Calculated properties

## iron phosphate-II
DFT-PBEsol results
formation energy from the elements: -1.85 eV per atom
observed: FePO4 (phase not stated): formation enthalpy -299.6 kcal/mol, or -2.165 eV/atom (298 K)

## GePbCSn (P3m1)
PET-OMat-S (machine-learned potential) results
remark: doubtful: it includes the strain energy of another functional's geometry
formation energy from the elements: 0.74 eV per atom

## VTaO4 (P-4m2)
DFT-r2SCAN results
remark: doubtful: it includes the strain energy of another functional's geometry
formation energy from the elements: -2.83 eV per atom

## Er3Ni2GeP (Pbcm)
DFT-PBE results
formation energy from the elements: -0.88 eV per atom

## W3Ni2 (P4/mmm)
revTPSS results
remark: doubtful: it includes the strain energy of another functional's geometry
formation energy from the elements: 0.14 eV per atom

## ordered Sn0.2Si0.3Ge0.5 (I-4m2)
DFT-PBE results
remark: doubtful: it includes the strain energy of another functional's geometry
formation energy from the elements: 0.08 eV per atom

## ordered Na0.5Li0.5LaSn2O6 (Pm)
WC results
remark: doubtful: it includes the strain energy of another functional's geometry
formation energy from the elements: -2.21 eV per atom

## TiO2(B) (C2/m)
DFT-PBE results
formation energy from the elements: -3.08 eV per atom
observed: TiO2 (phase not stated): formation enthalpy -944.7 kJ/mol, or -3.264 eV/atom (298 K)

## Ag5FCl4 (I4/mmm)
rev-vdW-DF2 results
remark: doubtful: it includes the strain energy of another functional's geometry
formation energy from the elements: -0.60 eV per atom

## Eu3Y7RhCd3 (P63/mmc)
PBE+U results
formation energy from the elements: -0.27 eV per atom

## TaCrN2 (Imm2)
SCAN results
formation energy from the elements: -0.91 eV per atom

## ZnIn4SnN6 (Cm)
rSCAN results
remark: doubtful: it includes the strain energy of another functional's geometry
formation energy from the elements: -0.07 eV per atom

## SrZrPd4Si4 (P4mm)
DFT-r2SCAN results
remark: doubtful: it includes the strain energy of another functional's geometry
formation energy from the elements: -0.72 eV per atom

## ScReC2 (P63/mmc)
MS2 results
remark: doubtful: it includes the strain energy of another functional's geometry
formation energy from the elements: -0.36 eV per atom

## ordered In0.25Ga0.25Al0.5Sb (P-4m2)
PET-OMAD-S+D3(BJ) (machine-learned potential) results
formation energy from the elements: -0.02 eV per atom

## FePtNi2 (R-3m)
r2SCAN+rVV10 results
remark: doubtful: it includes the strain energy of another functional's geometry
formation energy from the elements: -0.03 eV per atom

## InAl2As2P (P3m1)
PET-OMat-S (machine-learned potential) results
formation energy from the elements: -0.39 eV per atom

## InAlSb2 (R3m)
RPBE results
formation energy from the elements: -0.15 eV per atom

## TaI4 (P4/mcc)
DFT-r2SCAN results
formation energy from the elements: -0.55 eV per atom

## wurtzite SiGe (P63mc)
DFT (LDA) results
formation energy from the elements: 0.03 eV per atom

## Cu3Au2Ag3Sn4 (P2/m)
DFT-PBEsol results
remark: doubtful: it includes the strain energy of another functional's geometry
formation energy from the elements: 0.02 eV per atom

## CuInSi (I4mm)
DFT-PBE results
remark: doubtful: it includes the strain energy of another functional's geometry
formation energy from the elements: 0.26 eV per atom

## ordered Hg0.5Cd0.5Se0.25Te0.75 (Pmmm)
DFT-r2SCAN results
formation energy from the elements: -0.24 eV per atom

## Fe2MnNiB4 (Pm)
DFT (LDA) results
formation energy from the elements: -0.47 eV per atom

## tetragonal SrTiO3 (I4/mcm)
DFT-PBEsol results
remark: doubtful: it includes the strain energy of another functional's geometry
formation energy from the elements: -3.23 eV per atom
observed: SrTiO3 (perovskite, Pm-3m): formation enthalpy -1653 kJ/mol, or -3.427 eV/atom (galvanic cell measurements)

## magnesium phosphide (P-3m1)
PET-OMat-S+D3(BJ) (machine-learned potential) results
formation energy from the elements: -0.67 eV per atom
observed: Mg3P2 (cubic, Ia-3): formation enthalpy -466 kJ/mol

## ZrRuCoSi2 (I-4m2)
DFT-PBE results
formation energy from the elements: -0.78 eV per atom

## WCrB8 (C2/m)
r2SCAN+rVV10 results
remark: doubtful: it includes the strain energy of another functional's geometry
formation energy from the elements: -0.17 eV per atom

## PbHg2ZnTe4 (Amm2)
MACE-MPA-0 (machine-learned potential) results
formation energy from the elements: -0.23 eV per atom

## TiPtS4 (P3m1)
MACE-MPA-0+D3(BJ) (machine-learned potential) results
formation energy from the elements: -0.90 eV per atom

## TiTaN2 (R-3m)
DFT-r2SCAN results
formation energy from the elements: -1.50 eV per atom

## PbRuS4 (Cmmm)
MACE-MPA-0 (machine-learned potential) results
formation energy from the elements: 0.00 eV per atom